Simulation summary

Crystal, Space group, experimental value, Theory, Result
Rb₃BiBr₆ (rubidium bismuth bromide), P2₁/c, -, r²SCAN+rVV10, net magnetic moment μ 0.0 μ_B/atom
CoSO4, Cmcm, "formation enthalpy -888 kJ/mol (powder, 298.15 K, calorimetry)", DFT (r2SCAN), formation energy per atom -1.4 eV per atom
intermetallic Sc₂Pt₅In₄, P-3m1, -, DFT (r2SCAN), ρ_calc 12.19 g cm⁻³; cohesive energy 5.05 eV per atom; density of states at the Fermi level 0.432 per eV per atom
Hf5Ir3, P63/mcm, -, DFT (r2SCAN), net magnetic moment μ 0.0 μ_B/atom
K₂PdBrF₃, Pmc2₁, -, hybrid DFT (HSE06), computed band gap Eg 2.5 eV
Sr₂LaSbO₆, P2₁/c, -, hybrid DFT (HSE06), computed minimum direct band gap 5.72 eV
Bi₃O₃ClF₂, Aem2, -, DFT-PBE, ρ_calc 7.93 g cm⁻³; energy above the convex hull of competing phases 8 meV atom⁻¹; cohesive energy 3.91 eV per atom
RbLu2F7, Cmmm, -, hybrid DFT (HSE06), computed minimum direct band gap 8.72 eV
RaBaCoF₆ (radium barium cobalt fluoride), I4mm, -, DFT (r2SCAN), net magnetic moment μ 0.0 μ_B/atom
ScCoSb (scandium cobalt antimonide), Pnma, -, DFT (r2SCAN), net magnetic moment μ 0.3 μ_B/atom
Mg2In2Se5, P1, -, r²SCAN+rVV10, atomic volume 28 Å^3/atom
intermetallic SmPtIn, P-62m, -, DFT-PBE, ρ_calc 11.13 g cm⁻³; density of states at the Fermi level 0.87 per eV per atom
intermetallic MgTlBi, P-62m, -, r²SCAN+rVV10, formation energy per atom -0.1 eV per atom
cinnabar (HgS), P3121, "formation enthalpy -58.2 kJ/mol, or -0.302 eV/atom (α (cinnabar), 298 K)", HSEsol, formation energy per atom -0.2 eV per atom
BaLa₂F₈ (barium lanthanum fluoride), C2/m, -, hybrid DFT (HSE06), computed minimum direct band gap 9.13 eV; ρ_calc 5.29 g cm⁻³; energy above the convex hull of competing phases 25 meV atom⁻¹
Ba₅Ta₄S₁₅ (barium tantalum sulfide), C2/c, -, DFT (r2SCAN), ρ_calc 5.27 g cm⁻³; energy above the convex hull of competing phases -4 meV atom⁻¹; cohesive energy 5.34 eV per atom
Ba5N2F4, P3m1, -, hybrid DFT (HSE06), net magnetic moment μ 0.0 μ_B/atom
half-Heusler ZrIrAs, -, -, DFT-PBE, net magnetic moment μ 0.0 μ_B/atom
Cs₂O (cesium oxide), I422, -, DFT-PBE, net magnetic moment μ 0.0 μ_B/atom
chalcopyrite LiGaTe₂, I-42d, -, r²SCAN+rVV10, ρ_calc 4.67 g cm⁻³; energy above the convex hull of competing phases -20 meV atom⁻¹; cohesive energy 3.13 eV per atom
NaSrN (sodium strontium nitride), P4₂/mmc, -, DFT (r2SCAN), computed minimum direct band gap 0.22 eV
LuAgZnTe₃ (lutetium silver zinc telluride), R3m, -, hybrid DFT (HSE06), computed minimum direct band gap 2.08 eV
CsAuF₆ (cesium gold fluoride), R-3, -, r²SCAN+rVV10, G-modulus 7 GPa; E-modulus 18 GPa
MoBr₆Cl₂, P2₁/m, -, DFT (r2SCAN), maximum local magnetic moment 1.52 μB; volume magnetization μ0M 0.08 T; magnetic energy difference ΔE = E_other − EFM (lowest-energy other order) 0.0 meV per magnetic atom
LuHfNbO₆ (lutetium hafnium niobium oxide), Pc, -, DFT-PBE, atomic volume 12 Å^3/atom
Cs2ScSbTe4, P2/m, -, r²SCAN+D3, formation energy per atom -1.0 eV per atom
Ag2RuO2(AsO4), P-1, -, DFT (r2SCAN), computed minimum direct band gap 1.04 eV
Ba₂RhO₄ (barium rhodium oxide), I4/mmm, -, DFT (r2SCAN), formation energy per atom -2.2 eV per atom
BaNbO2N, Pmc21, -, DFT-PBE, formation energy per atom -2.3 eV per atom
Li₂Si₂O₅, Ccc2, -, r²SCAN+U+rVV10, net magnetic moment μ 0.0 μ_B/atom
BeMnF₄ (beryllium manganese fluoride), Cmcm, -, DFT (r2SCAN), atomic volume 12 Å^3/atom
PN₃S₂Cl₂F₂, P1, -, r²SCAN+D4, net magnetic moment μ 0.0 μ_B/atom